zinc-blende CdTe (F4̄3m, No. 216) was studied in BLYP, where its V/N equals 38.8 Å³/atom. Experimentally, it has a volume of 34.01 Å³/atom (diffraction).
A (111)-oriented surface of atokite (Pd₃Sn) (film 9.3 angstroms in thickness) was studied in PBE, where its surface energy equals 1.13 J m-2.